Simulation summary

SevenNet-0 (machine-learned potential) run on Ta3LaO9 (space group C2/m), +1% uniaxial deformation along [010] finished: strain energy = 0.842 meV per atom, longitudinal stress in uniaxial tension (+) or compression (−) = 1.882 GPa
PBEsol run on RuSiS4 (space group Cmmm) finished: near-Fermi-level density of states (DOS, window half-width ≈ 0.2 eV) = 0.410 states/eV per atom
SevenNet-0 (machine-learned potential) run on PbTiCa2O6 (space group P4/mmm) (remark: without LO-TO splitting) finished: maximum zone-center phonon frequency (no LO-TO splitting) = 795 cm⁻¹
rev-vdW-DF2 run on MoWS2Se2 (space group P-6m2), under biaxial strain of -0.5% in the (0001) plane finished: strain energy = 0.746 meV per atom, average in-plane stress (tensile positive) = -1.254 GPa
r2SCAN run on Pb2SnSiGe4 (space group Amm2), under biaxial strain of +1.5% in the (010) plane finished: longest Sn bond length in the first coordination shell = 2.671 angstrom, strain along the (010) plane normal = -0.780 %
PBE run on Cs2MnNiI6 (space group P-3m1), -3.6% uniaxial strain along [1-100], other dimensions held (remark: doubtful) finished: harmonic average of the effective mass of holes over crystal directions = 1.511 m0
PET-OMAD-S (machine-learned potential) run on ScSbGa4Al2N8 (space group I-4m2) finished: V/N = 12.3 Å3/atom
rev-vdW-DF2 run on ReTe2 (rhenium ditelluride) (space group P63/mmc) finished: near-Fermi-level density of states (DOS, window half-width ≈ 0.2 eV) = 0.893 states/eV per atom, relative total energy (R3m phase taken as zero) = 0.19 meV per atom
r2SCAN run on InZn3PAs2 (space group P-6m2) finished: V/N = 20.8 Å3/atom
PBE run on Nb3HfSi8 (space group C222) finished: near-Fermi-level density of states (DOS, window half-width ≈ 0.4 eV) = 0.304 states/eV per atom
r2SCAN run on ScFeO3 (space group R32), in the FeAlO3 lattice finished: maximum atom-resolved spin moment = 3.806 μ_B; vs measured: unstrained ScFeO3 (R3c): ordered moment 3.71 μB (for Fe, roughly, at 5 K)
PBE run on RuIr3Ni2 (space group P3m1) finished: V/N = 13.4 Å3/atom
PBE run on Ru3TaTi2Ge3 (space group Amm2) finished: computed energy gap = 0.00 eV
PBEsol run on Au3InO2 (space group Pmma) finished: near-Fermi-level density of states (DOS, window half-width ≈ 0.4 eV) = 0.210 states/eV per atom
PBE run on anatase TiO2 (space group I41/amd), +2% uniaxial strain along [110], other dimensions held finished: strain energy = 3.558 meV per atom, longitudinal stress in uniaxial tension (+) or compression (−) = 5.568 GPa
PBE0@PBE run on smithsonite (ZnCO3) (space group R-3c), -0.8% biaxial strain in the (0001) plane finished: computed energy gap = 6.67 eV